Calculated properties

[r2SCAN meta-GGA] ZnCd2PSCl (Cc): cell volume per atom = 25 Å^3/atom
[r2SCAN meta-GGA] CuNiSc (I4mm): cell volume per atom = 14 Å^3/atom
[r2SCAN+U] FeYSb2O6 (P-31c): cell volume per atom = 17 Å^3/atom
[PBE0] TaSm2PrO7 (Cmcm): cell volume per atom = 14 Å^3/atom
[r2SCAN meta-GGA] Ti2HfN3 (P6_3/mmc): cell volume per atom = 10 Å^3/atom
[r2SCAN meta-GGA] AlGa7Ca4O16 (Pm): cell volume per atom = 10 Å^3/atom
[r2SCAN meta-GGA] Pb3Hg (Pm-3m): cell volume per atom = 29 Å^3/atom
[r2SCAN meta-GGA] RhGa7ZnAg7Te4S12 (P1): cell volume per atom = 23 Å^3/atom
[r2SCAN meta-GGA] W2ZrB3 (Cmcm): cell volume per atom = 11 Å^3/atom
[r2SCAN+rVV10] Mg34SiTe36 (Pm): cell volume per atom = 33 Å^3/atom
[r2SCAN meta-GGA] Ti2W3N6 (P63/mcm): cell volume per atom = 11 Å^3/atom
[r2SCAN+U] RhCeO3 (Pnma): cell volume per atom = 12 Å^3/atom
[r2SCAN meta-GGA] Zn8Pd24RhLa6Sr6 (Pm-3m): cell volume per atom = 20 Å^3/atom
[r2SCAN+rVV10] TiO2(HF)·H2O (P-1): cell volume per atom = 9 Å^3/atom
[r2SCAN+rVV10] Ga2In8GdRbTe12 (C2): cell volume per atom = 33 Å^3/atom
[r2SCAN meta-GGA] Bi4Gd2O9 (I4/m): cell volume per atom = 19 Å^3/atom
[r2SCAN meta-GGA] Al13Gd9Ca3Si7O44N4 (C2): cell volume per atom = 11 Å^3/atom
[r2SCAN+rVV10] Ti3C2O2 (R-3m): cell volume per atom = 11 Å^3/atom
[r2SCAN meta-GGA] W2Pr3Li3O12 garnet: cell volume per atom = 12 Å^3/atom
[r2SCAN meta-GGA] Zr2ScKO2N2 (R-3m): cell volume per atom = 13 Å^3/atom
[r2SCAN meta-GGA] CrCsGeSeS3 (R-3): cell volume per atom = 29 Å^3/atom
[r2SCAN+rVV10] Y3AlC3 (P63/m): cell volume per atom = 17 Å^3/atom
[r2SCAN meta-GGA] Nb2Sc2F13 (P-1): cell volume per atom = 14 Å^3/atom
[r2SCAN meta-GGA] Ti6Mg22O27 (Cmmm): cell volume per atom = 9 Å^3/atom
[r2SCAN+U] Ba4Sr2Mg2MnHfMo2O18 (Immm): cell volume per atom = 13 Å^3/atom
[r2SCAN meta-GGA] MoTa8Sr15O24N8 (P1): cell volume per atom = 15 Å^3/atom
[r2SCAN meta-GGA] HfCaO3 (R3c): cell volume per atom = 13 Å^3/atom
[r2SCAN meta-GGA] L21 AlTaCo2: cell volume per atom = 13 Å^3/atom
[r2SCAN meta-GGA] SrSc34O3N32 (I4/m): cell volume per atom = 11 Å^3/atom
[r2SCAN meta-GGA] La2Ba3Sb3 (P6_3/mcm): cell volume per atom = 38 Å^3/atom
[r2SCAN meta-GGA] Cd4Cs5As2Te2I3 (P4/mmm): cell volume per atom = 39 Å^3/atom
[r2SCAN meta-GGA] TiAs2O7 (P2_1/c): cell volume per atom = 14 Å^3/atom [observed: volume = 13.49 Å³/atom (298 K, diffraction)]